mBJ predicts that cubic perovskite lead(II) titanate has a calculated bandgap energy of 2.24 eV.
Experimentally, La2Ti2O7 (P21) has a volume of 12.65 Å³/atom (diffraction). PET-OMAD-S (machine-learned potential) gives pyrochlore La2Ti2O7 (Fd-3m) a volume per atom of 12.8 A^3/atom.
PBE+U predicts that GdAg6Ge4 (Amm2) has a unit-cell parameter a of 4.238 angstrom, a b lattice parameter of 7.648 angstrom and a unit-cell parameter c of 13.27 angstrom.
rev-vdW-DF2 predicts that WMo (Pmm2) (-1.2% uniaxial strain along [010]) has a near-Fermi-level density of states (DOS, window half-width ≈ 0.2 eV) of 0.543 states/eV per atom.
As measured, Nb (Im-3m) has a volume of 17.98 Å³/atom (diffraction). PBEsol gives Nb (Fm-3m) a volume per atom of 18.1 A^3/atom.
WC predicts that SbGaP<sub>2</sub> (P3m1, trigonal) has a near-Fermi-level density of states (DOS, window half-width ≈ 0.2 eV) of 0.351 states/eV per atom.
PBE predicts that Pb<sub>2</sub>LiO<sub>6</sub>I (Fm-3m, cubic) has a conduction-band effective mass of 0.87 m0.
PBE predicts that Mg3Zn2Cd3Te8 (Pm) has a calculated direct gap E<sub>g</sub>,dir of 1.105 eV.
MACE-MPA-0 (machine-learned potential) gives MnCo3 (Pmmm) a Hill shear modulus of 82.34 GPa, an E<sub>VRH</sub> of 199.0 GPa, a Poisson's ratio ν<sub>H</sub> in the Hill approximation of 0.208, a longitudinal sound speed in the polycrystalline material of 5.096 km s⁻¹, a shear sound speed (polycrystalline) of 3.093 km s⁻¹ and a θ<sub>D</sub>^el of 455.1 K.
PET-MAD-S 1.6 (machine-learned potential) predicts that B20 CoSi (P213) (-1.5% biaxial strain in the (001) plane) has an E<sub>strain</sub> of 6.110 meV/atom and a mean in-plane normal stress in the tension-positive convention of -6.424 GPa.
PBE gives hcp Tc (P63/mmc) a near-Fermi-level density of states (DOS, window half-width ≈ 0.2 eV) of 0.970 states/eV per atom and a mean Fermi speed of 5.178 10⁵ m/s.
PBEsol predicts that ZrAg (R-3m) has a B<sub>0</sub> of 104 GPa.